First-principles data

Compound	Space group	expt.	Theory	V/N [Å^3/atom]
Ag2S	Cmcm	Ag2S (P21/c): volume 18.93 Å³/atom (diffraction)	GGA-PBE	23
xenotime yttrium phosphate	I41/amd, #141	volume 11.90 Å³/atom (diffraction)	DFT-LDA	12